Crystal; Symmetry; System; Theory; Remark; Result; experiment
Pd7PtGe4Si4; Pm; -; DFT-r2SCAN; -; calculated energy gap 0.00 eV; -
BaAgAs (11-20) surface; P6_3/mmc; slab thickness = 9.1 Å; DFT-PBEsol; -; electron affinity χ 2.96 eV; -
MoPt2-type VPt2 (001) surface; Immm; slab thickness = 4.2 Å; PET-OMAD-S (machine-learned potential); -; specific surface energy 2.52 J m⁻²; -
HfSi3O8; P2; neutral point defect v_Si (site 3 of 3), supercell of 24 atoms; DFT-HSE06; -; "calculated largest eigenvalue gap in the neighborhood of the Fermi level 4.282 eV; calculated energy separation between the highest filled and lowest empty states 0.389 eV; net spin magnetisation per cell 4 Bohr magnetons; largest atomic spin magnetic moment 0.553 Bohr magnetons"; -
3R-MoS2; -; two-dimensional structure, 3 layers thick; LDA (VWN); -; calculated energy gap 0.91 eV; -
Ga2AlP3 (100) surface; I-4m2; slab thickness = 7.7 Å; DFT-PBE; -; electron affinity χ 4.23 eV; -
SnGe; F-43m; (110) surface, 10.8 Å film, hydrogen-capped; PET-OMat-S (machine-learned potential); -; surface formation energy with respect to the bulk and H2 molecules 0.344 J m⁻²; -
MnFe; Pm-3m; -; DFT (LDA); doubtful: it includes the strain energy of another functional's geometry; formation energy 0.11 eV/atom; -
SiC; P3m1; B substituting for C (site 3 of 5), 1 in 20; PBEsol+D3; doubtful: it includes the strain energy of another functional's geometry; substitution energy E_sub 2.07 eV; -
RbCl; Pm-3m; -; PBEsol+D3; -; volume 28.8 Å³/atom; RbCl (Fm-3m): volume = 35.63 Å³/atom (diffraction)
PbSe; Cmcm; two-dimensional structure, 3 layers thick; DFT (LDA); -; electron affinity χ 3.79 eV; PbSe (Fm-3m): electron affinity = 4.2 eV
ordered Ge0.125Si0.875; R3m; point defect Al_Ge, 1/4 substitution; SCAN; doubtful: it includes the strain energy of another functional's geometry; substitution energy E_sub 0.88 eV; -